Within PBE, NbCr6Ru6B8 (P6/m, hexagonal) is found to have a formation enthalpy of -0.33 eV atom⁻¹.
Within rev-vdW-DF2, WSbBr (P-6m2, hexagonal) is found to have a formation enthalpy of 0.28 eV atom⁻¹.
La4LiGaO8 (C2/m, monoclinic) was studied in PBEsol, where its formation enthalpy equals -3.09 eV atom⁻¹.
HfGeO4 (P2_1/c, monoclinic) was studied in MACE-MPA-0 (machine-learned potential), where its formation enthalpy equals -2.68 eV atom⁻¹.
Zr3Mo2Si3 (P6_3/mcm, hexagonal) was studied in RPBE, where its formation enthalpy equals -0.71 eV atom⁻¹.
Tl2CoFeF7 (Imma, orthorhombic) was studied in PBE+U, where its formation enthalpy equals -2.38 eV atom⁻¹.
GeC (P6_3/mmc, hexagonal) (initially NiAs-type) was studied in r2SCAN+D3(BJ), where its formation enthalpy equals 1.34 eV atom⁻¹.
Within r2SCAN, ordered Al1.5In0.5O3 (Pc, monoclinic) (remark: doubtful: it includes the strain energy of another functional's geometry) is found to have a formation enthalpy of -2.88 eV atom⁻¹.
Within PBEsol, Li2NiAlO4 (C2/m, monoclinic) is found to have a formation enthalpy of -2.07 eV atom⁻¹.
Within MACE-MPA-0 (machine-learned potential), ordered Zr0.5Ti0.5WSi2 (Pm, monoclinic) (remark: doubtful: it relaxed to a cell whose proportions differ from the given one's by over 8%) is found to have a formation enthalpy of -0.39 eV atom⁻¹.
PdSb (P6_3/mmc, hexagonal) (initial structure: wurtzite) was studied in SCAN (remark: doubtful: it includes the strain energy of another functional's geometry), where its formation enthalpy equals -0.22 eV atom⁻¹.
Within PBE, LiBiO3 (R-3c, rhombohedral) (remark: doubtful: it includes the strain energy of another functional's geometry) is found to have a formation enthalpy of -1.18 eV atom⁻¹.
Sn4As (I4/mmm, tetragonal) was studied in PBE+rVV10L, where its formation enthalpy equals 0.02 eV atom⁻¹.
Within PBEsol, ordered Mg0.25Cd0.5Zn0.25O (R3m, rhombohedral) is found to have a formation enthalpy of -1.51 eV atom⁻¹.
IrCoCu2Al4 (Cmm2, orthorhombic) was studied in MACE-MPA-0 (machine-learned potential), where its formation enthalpy equals -0.53 eV atom⁻¹.
Within PBE, Ca2MgMoO6 (I4/m, tetragonal) is found to have a formation enthalpy of -2.64 eV atom⁻¹.
Sr2TeSeO6 (Pm, monoclinic) was studied in r2SCAN (remark: doubtful: it includes the strain energy of another functional's geometry), where its formation enthalpy equals -2.10 eV atom⁻¹.
Mo2SSe3 (P3m1) was studied in r2SCAN (remark: doubtful: it includes the strain energy of another functional's geometry), where its formation enthalpy equals -0.79 eV atom⁻¹.
Within vdW-DF2, InAlO3 (Cm, monoclinic) is found to have a formation enthalpy of -2.41 eV atom⁻¹.
Within LDA, MoHfP2 (P-3m1) is found to have a formation enthalpy of -0.95 eV atom⁻¹.
Heusler Co2FeGe was studied in SevenNet-l3i5 (machine-learned potential), where its formation enthalpy equals -0.23 eV atom⁻¹. Experiment gives it a formation enthalpy of -0.12 eV per atom (give or take 0.022, at 298 K, by direct synthesis calorimetry).
ordered ZrS0.75Se0.75Te0.5 (Pm, monoclinic) was studied in PBE+D3(BJ), where its formation enthalpy equals -1.33 eV atom⁻¹.
Within PET-OMat-S (machine-learned potential), MnFePtNi5 (Pmm2, orthorhombic) is found to have a formation enthalpy of -0.16 eV atom⁻¹.
SrPbTa2O6 (Fm-3m, cubic) was studied in PBE, where its formation enthalpy equals -2.43 eV atom⁻¹.
Within PBE+D3, Pb2Si2CGe3 (Pm, monoclinic) is found to have a formation enthalpy of 0.42 eV atom⁻¹.
Within RPBE+D3, InB3Sb4 (P-43m, cubic) is found to have a formation enthalpy of 0.49 eV atom⁻¹.
ordered BeTe0.5S0.5 (P-4m2, tetragonal) was studied in PET-OMAD-S+D3(BJ) (machine-learned potential), where its formation enthalpy equals -0.64 eV atom⁻¹.
MgAl4HfN6 (Cm) was studied in PET-OMAD-S (machine-learned potential), where its formation enthalpy equals -1.43 eV atom⁻¹.
Within PBEsol, CsPt2Se3 (R-3m, rhombohedral) is found to have a formation enthalpy of -0.65 eV atom⁻¹.
Within PET-OMat-S (machine-learned potential), Ga3Al5N3As5 (Cm, monoclinic) is found to have a formation enthalpy of -0.37 eV atom⁻¹.
YNbCS (R3m) was studied in optB88-vdW (remark: doubtful: it includes the strain energy of another functional's geometry), where its formation enthalpy equals -1.19 eV atom⁻¹.
La4Zr3O12 (R-3) was studied in PBE, where its formation enthalpy equals -3.48 eV atom⁻¹.